{"compound": "zinc rhodium oxide spinel", "method": "r²SCAN", "theoretical largest E_g near the Fermi energy [eV]": 1.384, "theoretical energy gap between occupied and unoccupied states [eV]": 1.384, "observed": "band gap 2.1 eV (normal spinel, approximate value, ligand-field gap)"}
{"compound": "SSeZn2", "space_group": "P3m1, No. 156", "system": "neutral S-site vacancy (V_S) (site 1 of 3), 48-atom cell", "method": "r²SCAN", "theoretical largest E_g near the Fermi energy [eV]": 1.501, "theoretical energy gap between occupied and unoccupied states [eV]": 1.501}
{"compound": "zincblende boron phosphide", "space_group": "F-43m, No. 216", "system": "Si dopant on a P site (Si_P), 1 in 27", "method": "GGA-PBEsol", "theoretical largest E_g near the Fermi energy [eV]": 1.018, "theoretical energy gap between occupied and unoccupied states [eV]": 0.000, "observed": "undoped BP (F-43m): band gap 2.0 eV (300 K)"}
{"compound": "AlBN2", "space_group": "P3m1", "system": "Si substituting for B, under -1% of biaxial strain in the (0001) plane, 1 in 9", "method": "GGA-PBEsol", "theoretical largest E_g near the Fermi energy [eV]": 2.858, "theoretical energy gap between occupied and unoccupied states [eV]": 0.000}